First-principles data

PbPTe3, Se substituting for P in a sheet, 1 in 6 by r2SCAN meta-GGA => a 7.495 Å, thickness between the outermost atoms 3.869 Å, average nearest-neighbor distance at the 4-coordinate dopant site 2.736 Å, relative change in area per atom 0.825 %
alpha-molybdenum ditelluride, two-dimensional crystal, 2 layers by vdW-DF-cx => energy of cleavage 0.40 J m-2
Ni-Ag-In compound NiAgIn4 (I422) by DFT (PBE) => V/N 21.0 A^3/atom
fcc ruthenium metal by DFT-LDA => density of states within about 0.4 eV of the Fermi energy 1.026 states/eV per atom
CdZnSeTe (R3m), neutral antisite Zn on the Te sublattice, 28-atom cell by DFT-LDA => cell spin magnetic moment 0.000 μB, largest single-site spin moment (m_max) 0.000 μB
GaAlO3 (gallium aluminum oxide) (R3c), (11-20) face, 4.9 Å film by DFT (PBEsol) => calculated bandgap 2.10 eV; vs experimental value: GaAlO3 (alloy, R-3c): band gap = 6.45 eV (film, XPS energy-loss onset)
GeSb2Se2Te2 (Cm), sheet, 2 layers by r²SCAN+rVV10 (remark: doubtful) => workfunction 6.06 eV
MgZnO2 (magnesium zinc oxide) (P3m1), In at the Mg position (site 1 of 2), 1 in 8 by DFT (PBE) => a 3.329 Å, unit-cell edge length c 10.52 Å, average nearest-neighbor distance at the 4-coordinate dopant site 2.127 Å, relative change in volume per atom 2.751 %
Heusler LiPd2Ga, neutral Ga vacancy, 32-atom cell by DFT (PBEsol) => mean radial shift ⟨Δr⟩ of the defect's first neighbours (negative if inward) -0.029 Å, maximum host-atom displacement 0.029 Å
MnFe3Ni2 (P4/mmm), Cu substituting for Ni, 12.5% Cu by DFT (PBEsol) (remark: doubtful) => density of states within about 0.4 eV of the Fermi energy 1.053 states/eV per atom, spin polarization near the Fermi level -10.64 %, cell spin magnetic moment 23.88 μB, largest single-site spin moment (m_max) 2.492 μB
KF (Fm-3m), (001) surface, 13.6 Å film by PET-MAD-S 1.6+D3(BJ) (machine-learned potential) => surface energy per unit area 0.34 J m-2
K2BrI (P4/mmm), (110) face, 14.8 Å film by r2SCAN meta-GGA => calculated smallest direct gap 4.010 eV